First-principles data

Crystal & Symmetry & Case & Functional & Remark & Result & experiment \\
\hline
1T-ZrTe2 & P-3m1 & - & SCAN & - & density of electronic states g(E) within roughly 0.2 eV on either side of the Fermi level 0.228 states/eV per atom; ⟨v_F⟩ 3.973 10⁵ m/s & - \\
monoclinic Ag4ScGaB2S8 & C2, #5 & - & SCAN+rVV10 & - & calculated energy gap 1.95 eV & - \\
orthorhombic Cu2GaAlSe4 & Aem2, #39 & +1.2% (001) biaxial strain & GGA-PBEsol & - & atomic volume 21.9 Å³ per atom & - \\
cubic Cs2NaCoC6N6 & Fm-3m, #225 & +3.6% (001) biaxial strain & GLLB-SC & doubtful & electron effective mass m* 7.76 m₀ & - \\
AgCu2O4 & P-1 & P-1 order with 50% unlike pairs & MACE-MPA-0 (machine-learned potential) & doubtful: it relaxed to a cell whose proportions differ from the given one's by over 8% & E_f -0.45 eV atom⁻¹ & - \\
tetrataenite (NiFe) & - & +1.12% [001]/[100] shear strain & GGA-PBEsol & - & density of electronic states g(E) within roughly 0.2 eV on either side of the Fermi level 0.645 states/eV per atom; ⟨v_F⟩ 4.531 10⁵ m/s; spin polarisation near the Fermi level -31.05 %; largest single-site spin moment (m_max) 2.533 Bohr magnetons; energy relative to the unstrained structure 0.621 meV per atom; shear stress σ_s 1.642 GPa & unstrained NiFe (alloy, Fm-3m): ordered moment = 2.6 μB (for Fe, neutron diffuse scattering) \\
hexagonal LaIn2 & P6/mmm, #191 & - & HSE & - & density of electronic states g(E) within roughly 0.2 eV on either side of the Fermi level 0.403 states/eV per atom; ⟨v_F⟩ 6.859 10⁵ m/s & - \\
tetragonal Ba2MnMoO6 & P4/mmm, #123 & - & HSE & - & E_f -2.43 eV atom⁻¹ & - \\
Nb2SnS6 & C2/m & - & r²SCAN+rVV10 & - & D_calc 4.301 g/cm³; average nearest-neighbor distance ⟨d_NN⟩ 2.496 Å; cell parameter a 15.82 Å; lattice constant b 3.474 Å; lattice constant c 7.220 Å; β angle of the conventional unit cell 104.8 ° & - \\
Ag2CuAl4 & R-3m & - & MACE-MPA-0 (machine-learned potential) & without LO-TO splitting & ω_max(Γ) 256 1/cm & - \\
tetragonal LuFeC2 & P4/nmm, #129 & - & PET-OMat-S (machine-learned potential) & - & atomic volume 10.9 Å³ per atom & - \\
cubic Pd7Pb & Fm-3m, #225 & pressure: 6 GPa & HSE & - & density of electronic states g(E) within roughly 0.2 eV on either side of the Fermi level 0.752 states/eV per atom & - \\
rhombohedral AlIn3Ge4O14 & R-3m, #166 & - & MACE-MPA-0 (machine-learned potential) & - & atomic volume 10.6 Å³ per atom & - \\
cubic tin dioxide & Pa-3, #205 & +3.38% [110]/[001] shear strain & revTPSS & - & calculated direct band gap 1.129 eV & SnO2 (P42/mnm): band gap = 3.6 eV (n-type) \\
tetragonal Mg4Ag4Bi3Sb & I4mm, #107 & - & rMS-RPBEl & - & density of electronic states g(E) within roughly 0.4 eV on either side of the Fermi level 0.209 states/eV per atom & - \\
CuSnO3 & R-3 & - & LDA+U & - & net magnetic moment μ 0.20 μ_B/atom & - \\
rhombohedral HfNb2Si2C5 & R3m, #160 & - & HSE & - & calculated energy gap 0.00 eV & - \\
orthorhombic AuLi2 & Immm, #71 & - & MS-PBEl & - & atomic volume 15.1 Å³ per atom & - \\
monoclinic Cu4Ga4SeSTe6 & Pm, #6 & - & GGA-PBEsol & - & atomic volume 21.2 Å³ per atom & - \\
trigonal Zr2PdAg3Al2 & P3m1, #156 & - & LDA & doubtful: it includes the strain energy of another functional's geometry & E_f -0.36 eV atom⁻¹ & - \\
rhombohedral iridium trioxide & R-3c, #167 & under biaxial strain of +2% in the (11-20) plane, other dimensions fixed & r²SCAN & - & average nearest-neighbor distance ⟨d_NN⟩ 1.922 Å; minimum distance from O to its nearest neighbors 1.919 Å; longest O bond length in the first coordination shell 1.930 Å & - \\
R-phase bismuth ferrite & - & +2% (11-20) biaxial strain & r²SCAN & - & electron effective mass m* 4.66 m₀ & - \\
Mn2Co4AlSn & R-3m & - & PET-OMat-S (machine-learned potential) & - & atomic volume 12.5 Å³ per atom & - \\
trigonal Ca2CdO3 & P-3m1, #164 & using the Ca2MgO3 cell parameters & MACE-MPA-0 (machine-learned potential) & - & elastic stiffness coefficient c44 83.22 GPa; VRH Poisson's ratio 0.304; polycrystalline longitudinal elastic wave velocity v_l 7.297 km/s; polycrystalline transverse sound velocity 3.871 km/s; Θ_D (elastic) 553.9 K & - \\